When unstrained Cr2N (P-31m) is measured, the band gap is 0 eV (metallic, no gap). Within LDA, β-Cr2N [P-31m] (+1.5% biaxial strain in the (0001) plane, other dimensions held) is found to have a theoretical VBM–CBM gap of 0.00 eV.
Within WC, ordered Sn₀.₁₂₅Si₀.₈₇₅ [Amm2, orthorhombic] ((001) plane strained biaxially by -2%) is found to have a theoretical VBM–CBM gap of 0.00 eV.
V₂N [P4₂/mnm, tetragonal] was studied in LDA, where its theoretical VBM–CBM gap equals 0.00 eV.
Measurements on MnTe (NiAs type, P63/mmc) find a band gap of 1.3 eV. MnTe [P6₃/mmc, hexagonal] was studied in SCAN (remark: not the ground state; doubtful: it relaxed to a cell whose proportions differ from the given one's by over 8%), where its theoretical VBM–CBM gap equals 0.00 eV.
In experiments on unstrained Zr0.5Ti0.5O2 (alloy, Pbcn), the band gap is 3.65 eV (diffuse reflectance at room temperature). Within r2SCAN, ordered Zr₀.₅Ti₀.₅O₂ [I-4m2, tetragonal] ((001) plane strained biaxially by +1%) is found to have a theoretical VBM–CBM gap of 2.70 eV.
Co₂C [Pnnm, orthorhombic] ([001], [010] shear strain component = +3%) was studied in LDA, where its theoretical VBM–CBM gap equals 0.00 eV.
Within optB88-vdW, PdHgPb₄ [I422, tetragonal] is found to have a theoretical VBM–CBM gap of 0.00 eV.
Rb₂BiNbO₆ [Fm-3m, cubic] was studied in rSCAN, where its theoretical VBM–CBM gap equals 0.45 eV.
Within r2SCAN, ThIrAl [P-62m, hexagonal] is found to have a theoretical VBM–CBM gap of 0.00 eV.
In the lab, unstrained MgSiP2 (chalcopyrite, I-42d) shows a band gap of 2.03 eV. MgSiP₂ [I-42d, tetragonal] (lattice fixed to that of MgSiAs₂) was studied in PBE0@PBE, where its theoretical VBM–CBM gap equals 2.85 eV.
ordered AlP₀.₇₅As₀.₂₅ [R3m, rhombohedral] was studied in HSE03, where its theoretical VBM–CBM gap equals 1.85 eV.
SbTiNbO₆ [P-1, triclinic] ((001) plane strained biaxially by +1%) was studied in PBEsol, where its theoretical VBM–CBM gap equals 2.26 eV.